DFT results

At the HSE06+D3(BJ) level, monoclinic CCl3F3Sn (C2/m) shows a calculated smallest direct gap of 5.252 eV and a hole mass (harmonic mean over directions) of 3.265 m_e.
At the PBE0 level, MgHg3S2Se2 (R3m) (on the lattice of MgCd3S2Se2) shows a calculated smallest direct gap of 1.121 eV.
At the DD-RSH-CAM level, tetragonal Cs3TaSe4 (I-42m) shows a calculated smallest direct gap of 4.430 eV.
At the DFT-LDA level, monoclinic C3H6Se (P21/c) shows a calculated smallest direct gap of 3.285 eV.
At the PBE0 level, orthorhombic CaCl2 (Pnnm) shows a calculated smallest direct gap of 7.850 eV. In the lab, CaCl2 (Pnnm) shows a band gap of 10.5 eV (single crystal, XPS and quantum yield).
According to r2SCAN meta-GGA, ilmenite-type CuVO3 (R-3) ([0001] axis strained by +4.5%, remaining dimensions unchanged) has a calculated smallest direct gap of 0.815 eV.
According to HSE06 hybrid DFT, tetragonal Sn2TiO4 (P42/mbc) (uniaxial strain ∥ [110]: +1.5%) has a calculated smallest direct gap of 2.046 eV. In the lab, Sn2TiO4 (P42/mbc) shows an optical gap of 1.5 eV (roughly, the onset of the photovoltage, at an unstated temperature, by surface photovoltage spectroscopy, on a powder).
According to HSE06+D3, monoclinic BClBrI (P21/m) (-0.5% equibiaxial strain in (010)) has a calculated smallest direct gap of 4.701 eV.
At the DFT-LDA level, trigonal KNiO6I (P312) shows a calculated smallest direct gap of 1.319 eV.
According to SCAN0, tetragonal ordered PbSn0.5Si0.5P2 (I-4) has a calculated smallest direct gap of 1.456 eV.
According to HSE06 hybrid DFT, triclinic ordered CuZn0.5Cd0.5GaS3 (P1) (-1.2% equibiaxial strain in (001)) has a calculated smallest direct gap of 1.670 eV, a hole mass (harmonic mean over directions) of 0.513 m_e, an energy relative to the unstrained cell of 2.695 meV/atom and a mean in-plane stress, positive in tension of -1.817 GPa.
At the HSE06+D3(BJ) level, monoclinic C6N6O3 (P21/c) shows a calculated smallest direct gap of 5.214 eV.